Calculated properties

Task: estimate the hybrid DFT (HSE06) result for Nb3Cr (space group Fm-3m, cubic).
Answer: DOS within ~0.2 eV of E_F 1.039 states/eV per atom and average v_F 5.512 10⁵ m/s

Task: estimate the MS-B86bl result for GaSnBi (space group Cm, monoclinic).
Answer: DOS within ~0.4 eV of E_F 0.470 states/eV per atom

Q: What does hybrid DFT (HSE06) give for calcium substituting for nickel (CaNi) in nickel monoxide (space group R-3m, rhombohedral) (1 in 14)?
A: The calculated largest spacing between adjacent energy levels near the Fermi level is 4.514 eV, the calculated energy separation between the highest filled and lowest empty states is 4.514 eV, the total magnetization of the cell is 2 Bohr magnetons and the maximum spin magnetic moment on a single atom is 1.696 Bohr magnetons.
Experimentally, undoped NiO (R-3m) has a band gap of 4.0 eV (powder, O K-edge x-ray emission and absorption).

Q: What does hybrid DFT (HSE06) give for the TaPd3 (10-11) surface (space group P63/mmc, hexagonal) (13.2 Å film) (remark: doubtful: it includes the strain energy of another functional's geometry)?
A: The surface energy γ is 2.08 J/m2.

Task: estimate the SevenNet-l3i5 (machine-learned potential) result for vanadium substituting for germanium in A15 triniobium germanide (1 in 8).
Answer: ΔE_sub 1.01 eV

Q: What does DFT (PBEsol) give for HfPdCuIn (space group F-43m, cubic)?
A: The c44 is 79.20 GPa and the polycrystalline Poisson's ratio ν (Hill average) is 0.371.

Task: estimate the r²SCAN+SOC result for the LaYAgCu (1 1 0) surface (space group F-43m, cubic) (10.2 Å film).
Answer: surface energy γ 0.91 J/m2

Task: estimate the r²SCAN+SOC result for the (11-20) surface of RaCd2P2 (space group P-3m1) (8.8 Å film) (remark: doubtful: it includes the strain energy of another functional's geometry).
Answer: surface energy γ 0.61 J/m2

Task: estimate the DFT (LDA) result for bismuth substituting for tungsten (BiW) in tungstic oxide (space group P-421m, tetragonal) (25% Bi) (remark: doubtful).
Answer: total magnetization of the cell 0.233 Bohr magnetons and maximum spin magnetic moment on a single atom 0.035 Bohr magnetons

Task: estimate the r²SCAN+rVV10 result for a neutral Ge-on-Al antisite in Co2Al2Ge (space group P-3m1) (30-atom cell, from the pure elements).
Answer: formation energy 0.27 eV

Q: What does sX-LDA give for Cu4Al3GaSe2Te6 (space group P1, triclinic)?
A: The calculated energy band gap is 0.70 eV.

Task: estimate the DFT (r2SCAN) result for O substituting for F (site 6 of 6) in a sheet of CuV2F12 (8.33% O).
Answer: total magnetization of the cell 2 Bohr magnetons and maximum spin magnetic moment on a single atom 1.139 Bohr magnetons

Q: What does DFT (PBEsol) give for NaHoS2 (space group R-3m, rhombohedral) (remark: not the ground state)?
A: The a is 3.927 angstrom, the lattice constant c is 19.64 angstrom, the mass density is 4.784 g/cm^3, the avg. NN distance r_NN is 2.753 angstrom and the shortest interatomic distance is 2.707 angstrom.
Experimentally, it has a = 3.949, c = 19.86 Å (powder, diffraction).

Q: What does DFT (PBEsol) give for rhodium substituting for tin (RhSn) in Cu3Au-type Ni3Sn (1 in 8)?
A: The ΔE_sub is 1.72 eV.

Q: What does PBEsol+D3(BJ) give for MgZn4S4Te (space group R3m, rhombohedral)?
A: The mean atomic volume is 21.4 Å³ per atom.

Q: What does HISS give for the Sc2InAlN4 (1 1 0) surface (space group P4mm, tetragonal) (4.5 Å film)?
A: The electron affinity χ is 1.84 eV.